Calculated properties

2H-tungsten(IV) selenide | LDA | harmonic mean of the directional hole effective masses: 0.849 mₑ [measured: WSe2 (1H monolayer, P63/mmc): hole mass = 0.42 m_e (monolayer, doped, scanning SET compressibility)]
Mg3ZnS3Se (Pmm2) | GLLB-SC (remark: doubtful) | harmonic mean of the directional hole effective masses: 0.725 mₑ
SnSi7C8 (Pm), +3% shear strain between [010] and [100] | LDA | harmonic mean of the directional hole effective masses: 0.687 mₑ
barium indium tantalate (Ba2InTaO6) (P4/mmm), -0.5% isotropic strain within the (110) plane | PBEsol (remark: doubtful) | harmonic mean of the directional hole effective masses: 0.618 mₑ
ordered Sn0.4Si0.6C (R3m) | TPSS | harmonic mean of the directional hole effective masses: 0.514 mₑ
K2SnSe3 (P-1) | LDA (remark: doubtful) | harmonic mean of the directional hole effective masses: 0.761 mₑ
Si2GeO6 (C222), -1% isotropic strain within the (001) plane | LDA (remark: doubtful) | harmonic mean of the directional hole effective masses: 2.551 mₑ
Cd3Be2S5 (R3m) | PBE+U | harmonic mean of the directional hole effective masses: 0.477 mₑ